Simulation summary

Task: estimate the LDA result for GaAlN2 in Pmn2_1, No. 31.
Answer: density 4.846 g/cm³, average nearest-neighbour interatomic distance 1.896 angstrom, cell length a 3.125 angstrom, lattice constant b 10.81 angstrom and unit-cell edge length c 5.058 angstrom

Q: What does rev-vdW-DF2 give for SnGe3Se2S2 in Pm, No. 6 (biaxially strained by -1.5% in the (001) plane)?
A: The direction-averaged hole mass mh (harmonic mean) is 0.368 m_0, the E_strain is 3.562 meV atom⁻¹ and the avg. in-plane stress (+ = tension) is -1.541 GPa.

Task: estimate the GGA-PBEsol result for Ge3Si in P-4m2, No. 115.
Answer: cell length a 3.963 angstrom, unit-cell edge length c 5.603 angstrom, density 4.643 g/cm³ and average nearest-neighbour interatomic distance 2.417 angstrom

Q: What does GGA-PBEsol give for L12 YTl3?
A: The atomic volume is 25.6 Å3/atom.
As measured, it has a volume of 25.63 Å³/atom (diffraction).

Task: estimate the GGA-PBEsol result for W3MoO12 in I4mm, No. 107 (biaxially strained by -2.4% in the (001) plane).
Answer: cell length a 7.344 angstrom, unit-cell edge length c 8.092 angstrom, density 6.388 g/cm³, average nearest-neighbour interatomic distance 1.803 angstrom, shortest Mo–neighbor distance in the first coordination shell 1.719 angstrom and longest Mo bond length in the first coordination shell 1.863 angstrom

Q: What does HSE give for AgAlSSe in R3m, No. 160?
A: The computed bandgap energy is 0.47 eV.

Q: What does LDA give for SnTiS2Se2 in P3m1, No. 156 (biaxially strained by -1% in the (0001) plane)?
A: The atomic volume is 20.7 Å3/atom.

Q: What does LDA give for a two-dimensional crystal of CdO (remark: doubtful)?
A: The workfunction is 4.58 eV.

Q: What does GW (G₀W₀@PBE) give for InGaN2 in P3m1, No. 156?
A: The computed lowest direct bandgap is 0.966 eV.
When In0.5Ga0.5N (alloy, wurtzite, P63mc) is measured, the band gap is 1.75 eV (film, 295 K, optical absorption).

Task: estimate the GGA-PBEsol result for MgCdCu4Si2Se8 in Pm, No. 6 (biaxially strained by -1% in the (001) plane).
Answer: direction-averaged hole mass mh (harmonic mean) 0.298 m_0, E_strain 1.541 meV atom⁻¹ and avg. in-plane stress (+ = tension) -1.088 GPa

Q: What does WC give for TlGaBi2 in P4/mmm, No. 123?
A: The DOS near EF (about ±0.2 eV) is 0.480 states/eV per atom.

Task: estimate the GGA-PBE result for Mg3FeB8 in Cmmm, No. 65 (biaxially strained by +1.5% in the (001) plane).
Answer: cell length a 6.848 angstrom, lattice constant b 10.66 angstrom, unit-cell edge length c 3.018 angstrom, density 3.245 g/cm³, average nearest-neighbour interatomic distance 1.970 angstrom and shortest B–neighbor distance in the first coordination shell 1.722 angstrom

Q: What does GGA-PBE give for AuCuSn2 in Pnnm, No. 58 (+2% [010] uniaxial strain)?
A: The DOS near EF (about ±0.2 eV) is 0.340 states/eV per atom, the E_strain is 0.959 meV atom⁻¹ and the applied uniaxial stress (σ > 0 for tension) is 0.778 GPa.

Q: What does WC give for BaSr2PAs in P4mm?
A: The average electron effective mass is 0.27 m_0.

Q: What does PBE+D3(BJ) give for InGa3Se2S2 in P3m1, No. 156 (at p = 3 GPa) (remark: doubtful)?
A: The static k value is 10.3.

Q: What does LDA give for WZrS4 in P-6m2?
A: The GH is 27.36 GPa, the Young's modulus (Voigt–Reuss–Hill average) is 71.34 GPa, the C11 is 178.9 GPa, the C12 is 83.81 GPa, the C13 is 13.01 GPa and the C33 is 66.37 GPa.

Q: What does r²SCAN give for La3NbO7 in Cmcm, No. 63?
A: The atomic volume is 14.9 Å3/atom.
In experiments on it, the volume is 15.01 Å³/atom (diffraction).

Task: estimate the vdW-DF-C09 result for Pb2Ti2P3Cl3 in P-6m2, No. 187.
Answer: DOS near EF (about ±0.2 eV) 0.392 states/eV per atom

Task: estimate the GGA-PBEsol result for Ni6As2P in P-6, No. 174.
Answer: atomic volume 11.7 Å3/atom

Task: estimate the GGA-PBE result for γ-TiCu in P4/nmm (at 6 GPa).
Answer: atomic volume 13.9 Å3/atom
Experimentally, TiCu (P4/nmm) at ambient pressure has a volume of 14.22 Å³/atom (diffraction).

Task: estimate the r²SCAN result for Rb6ClBr5 in C2/m, No. 12 (biaxially strained by +1% in the (100) plane).
Answer: longest Rb bond length in the first coordination shell 4.196 angstrom and perpendicular strain ε⊥ along the (100) normal -0.635 %

Q: What does r²SCAN give for CdHgZn2S4 in P3m1, No. 156?
A: The direction-averaged hole mass mh (harmonic mean) is 0.531 m_0.

Q: What does GGA-PBE give for a two-dimensional crystal of ZrS2 (in the unit cell of TiS2)?
A: The electron affinity (EA) is 5.65 eV.

Q: What does PBE+D3(BJ)+SOC give for 4H-Au in P63/mmc (started as P63/mmc) (remark: doubtful: it includes the strain energy of another functional's geometry)?
A: The energy relative to fcc is 1.20 meV atom⁻¹.

Task: estimate the PET-OMat-S (machine-learned potential) result for W7Co in Im-3m, No. 229.
Answer: GH 121.9 GPa, Young's modulus (Voigt–Reuss–Hill average) 318.5 GPa, C11 399.6 GPa, C12 211.4 GPa, C44 144.9 GPa and Poisson's ratio from the Hill-averaged bulk and shear moduli 0.306

Task: estimate the LDA result for zuktamrurite (FeP2) (biaxially strained by +1.5% in the (001) plane) (remark: doubtful: the gap is so narrow that the bands may be inverted).
Answer: average electron effective mass 1.02 m_0

Task: estimate the HSE result for ZrO2 in P4_2/mnm, No. 136 (in the unit cell of TiO2).
Answer: computed lowest direct bandgap 5.689 eV
Experimentally, unstrained ZrO2 (monoclinic, P21/c) has a smallest direct gap of 5.3 eV (electron energy loss spectroscopy).

Q: What does GGA-PBEsol give for GaAl4Sb5 in Imm2 (-1.5% biaxial strain in the (010) plane)?
A: The E_strain is 4.556 meV atom⁻¹ and the avg. in-plane stress (+ = tension) is -1.660 GPa.

Q: What does HSE give for InSbNAs in P3m1 (on the lattice of InGaNAs)?
A: The computed bandgap energy is 0.00 eV.

Task: estimate the LDA result for SnWO5 in Pm, No. 6 ([100]–[010] shear strain: +1.8%) (remark: doubtful: the cells may differ in a second way, such as a distortion that only some of them made, so their differences needn't come from the stated change).
Answer: computed lowest direct bandgap 1.109 eV

Q: What does MACE-MPA-0 (machine-learned potential) give for AuCu3In2 in P-6m2, No. 187?
A: The atomic volume is 17.0 Å3/atom.

Task: estimate the GW (G₀W₀@LDA) result for cubic ZnS (biaxially strained by -2% in the (111) plane).
Answer: computed lowest direct bandgap 3.206 eV
In experiments on unstrained ZnS (F-43m), the band gap is 3.7 eV (295 K, optical transmission).